{"compound": "PbZn2SeTe2", "space_group": "Imm2", "method": "PET-OMAD-S (machine-learned potential)", "mean atomic volume [A^3/atom]": 31}
{"compound": "InBSb2", "space_group": "P3m1", "method": "PET-OMat-S (machine-learned potential)", "mean atomic volume [A^3/atom]": 26}
{"compound": "ordered Hf0.5Zr0.25Ti0.25O2", "space_group": "Pmm2", "method": "SevenNet-l3i5 (machine-learned potential)", "mean atomic volume [A^3/atom]": 11}
{"compound": "TiVGeSi3", "space_group": "C2", "method": "DFT-PBE", "mean atomic volume [A^3/atom]": 14}
{"compound": "YSc2InN4", "space_group": "Pmm2", "system": "-1% biaxial strain in the (001) plane", "method": "DFT-PBEsol", "mean atomic volume [A^3/atom]": 12}
{"compound": "SrCuNiAs2", "space_group": "I-4m2", "method": "DFT-PBE", "mean atomic volume [A^3/atom]": 19}
{"compound": "caustic soda", "space_group": "P2_1/m", "method": "DFT (LDA)", "mean atomic volume [A^3/atom]": 9, "observed": "volume 10.98 Å³/atom (diffraction)"}
{"compound": "Mg2Cd2ZnHgTe6", "space_group": "P1", "system": "C2 order with 75% unlike pairs", "method": "PET-OMAD-S (machine-learned potential)", "mean atomic volume [A^3/atom]": 33}
{"compound": "Hf3VO8", "space_group": "Amm2", "method": "PET-OMat-S (machine-learned potential)", "mean atomic volume [A^3/atom]": 11}
{"compound": "cobalt metal", "space_group": "Fm-3m", "method": "DFT-PBEsol", "mean atomic volume [A^3/atom]": 10, "observed": "volume 11.13 Å³/atom (291 K, diffraction)"}
{"compound": "La2Cl3I3", "space_group": "Amm2", "system": "-1.5% uniaxial strain along [100]", "method": "optB88-vdW", "mean atomic volume [A^3/atom]": 32}
{"compound": "ordered Zr0.5Hf0.5Se2", "space_group": "P-4m2", "method": "DFT-PBEsol", "mean atomic volume [A^3/atom]": 23}
{"compound": "Cs2PbGeCl6", "space_group": "Fm-3m", "method": "PET-OMat-S+D3(BJ) (machine-learned potential)", "mean atomic volume [A^3/atom]": 33}
{"compound": "KLaTi2O6", "space_group": "P4/mmm", "method": "DFT (LDA)", "mean atomic volume [A^3/atom]": 11}
{"compound": "ordered Ge0.25Si0.75C", "space_group": "Amm2", "method": "DFT-PBEsol", "mean atomic volume [A^3/atom]": 11}
{"compound": "B20 CoSi", "space_group": "P213", "method": "DFT (LDA)", "mean atomic volume [A^3/atom]": 10}